formula	symmetry	functional	V/N [Å3/atom]	experiment
ikunolite (Bi4S3)	-	r²SCAN	30.2	volume 27.83 Å³/atom (diffraction)
Ba2MgAsP	Cmc21	r²SCAN	31.6	-